HSE06 gives the In_Si defect in monoclinic Pt3Si (1 out of 8) a near-Fermi-level density of states (DOS, window half-width ≈ 0.4 eV) of 0.258 states/eV per atom.
rev-vdW-DF2 predicts that a vanadium-on-W substitution (next to 4 Ti and 10 W) in Ti2 W7 (P-3m1) (1 out of 28) (remark: doubtful: it includes the strain energy of another functional's geometry) has a substitution energy E_sub of 0.25 eV.
PBEsol predicts that a neutral Ni vacancy (site 2 of 5) in MnNi14Sn (P4/mmm) (32-atom cell, from the pure elements) has a ΔEf of 1.58 eV.
Experiment gives undoped Lu2Si2O7 (C2/m) an optical gap of 7.15 eV (10 K, exciton peak in synchrotron VUV luminescence excitation). M06-SX predicts that the Ge_Si defect in C-type Lu2Si2O7 (1 out of 8) has a calculated largest eigenvalue gap in the neighborhood of the Fermi level of 6.573 eV and a calculated occupied-unoccupied gap of 6.573 eV.
MACE-MPA-0 (machine-learned potential) gives the In_Ag defect in chalcopyrite AgGaTe2 (1 out of 8) a substitution energy E_sub of 0.60 eV.
r2SCAN predicts that the V_Cs× defect in Cs2 F5 Zn1 (P4/mmm) (supercell size: 32 atoms) has an average displacement of first-nearest-neighbor atoms away from the defect site of 0.092 Å and a maximum host-atom displacement of 0.223 Å.
r²SCAN+rVV10 gives V substituting for Ti in D019 Ti3In (P63/mmc) (1 in 18) a substitution energy E_sub of 0.48 eV.
PBEsol predicts that Mo2 Ni1 Rh1(110) (Pmmm) (4.4 Å thick film) has a near-Fermi-level density of states (DOS, window half-width ≈ 0.2 eV) of 1.042 states/eV per atom.
HISS predicts that a (010)-oriented slab of ordered Mg0.5Cd0.5S (approximately 13 Å thick) has a VBM depth below vacuum of 6.14 eV.
r2SCAN gives Ag3 As2 Cs3 (R-3m) a conduction-band effective mass of 0.42 m0.
MACE-MPA-0 (machine-learned potential) gives the Cu_Rh defect in Pd7 Rh1 (Fm-3m) (1 out of 4) a substitution energy E_sub of -0.38 eV.
r²SCAN+SOC predicts that Mg2 Pd4 Sc3(10-10) (P-3m1) (7.9 Å thick film) has a γ_surf of 1.36 J/m^2.
r²SCAN+D3(BJ)-ATM predicts that Bi1 Ca1 Cu1(10-10) (P-62m) (12.4 Å thick film) has a γ_surf of 0.86 J/m^2.
SCAN+rVV10 predicts that Mn (Pm-3n) has a near-Fermi-level density of states (DOS, window half-width ≈ 0.2 eV) of 1.618 states/eV per atom.
r2SCAN gives La1 Mg1 Pd1 Si2 (I-4m2) a lattice constant a of 4.224 Å and a c-axis lattice parameter of 10.84 Å.
PBEsol predicts that Ag2 Be1 Cl4 (I-42m) has a conduction-band effective mass of 0.38 m0.
r2SCAN gives the (10-11) surface of Ru4Ir (R-3m) (9.2 Å film) a ⟨dNN⟩ of 2.588 Å, a film thickness (nucleus to nucleus) of 8.495 Å and a closest atom–atom distance of 2.543 Å.
r2SCAN gives C3 Ta5 V1 (P3m1) a lattice constant a of 3.083 Å and a c-axis lattice parameter of 14.59 Å.
r²SCAN+D3(BJ) predicts that O4 Ti1 V1(110) (C2221) (13.8 Å thick film) has a largest single-site spin moment (m_max) of 1.265 μB.
PET-OMAD-S (machine-learned potential) gives Al1 Zr4(001) (I4/m) (8.5 Å thick film) a γ_surf of 1.60 J/m^2.
HSE06 predicts that Cu1 K1 S1(001) (Pnma) (6.2 Å thick film) has a γ_surf of 0.20 J/m^2.
SG4 gives the Ag_Pt defect in Ga3 Pt1 Sr1 (I4mm) (1 out of 5) (remark: doubtful: it includes the strain energy of another functional's geometry) a substitution energy E_sub of 1.39 eV.
MS-PBEl predicts that the Sn_Cd× defect in Ag2 Cd1 Se4 Sn1 (Pm) (supercell size: 32 atoms) has a calculated largest eigenvalue gap in the neighborhood of the Fermi level of 0.727 eV and a calculated occupied-unoccupied gap of 0.727 eV.
LDA predicts that O6 Pb3 Sn1(11-20) (R-3) (8.9 Å thick film) (remark: doubtful: it includes the strain energy of another functional's geometry) has a γ_surf of 0.94 J/m^2.
r²SCAN+SOC gives Ag1 La2 Sr1 (P4mm) a near-Fermi-level density of states (DOS, window half-width ≈ 0.4 eV) of 1.162 states/eV per atom.
r²SCAN+SOC predicts that W substituting for Ti in MgTiPt6 (P4/mmm) (1 in 4) has a near-Fermi-level density of states (DOS, window half-width ≈ 0.4 eV) of 0.525 states/eV per atom.
r2SCAN predicts that Al2 N1 P1 (Pmc21) has an average volume per atom of 14.7 Å³/atom.
r²SCAN+rVV10 gives the La_Ba defect (12-fold site) in Ba8 Ir1 Sr6 (R-3) (1 out of 16) a near-Fermi-level density of states (DOS, window half-width ≈ 0.4 eV) of 1.289 states/eV per atom.
PBEsol predicts that Ba1 In1 P1 (P4/nmm) has a bulk modulus B of 35 GPa.
MVS predicts that the (110) surface of PtPd8As2 (C2/m) (11.5 Å film) has a near-Fermi-level density of states (DOS, window half-width ≈ 0.2 eV) of 0.607 states/eV per atom.
r²SCAN+SOC gives Ga2 Ru1 Sc6(10-10) (P-62m) (13.2 Å thick film) a calculated VBM–CBM gap of 0.00 eV.
PET-OMAD-S (machine-learned potential) predicts that SrCaPtAu (F-43m) has a bulk modulus B of 58 GPa.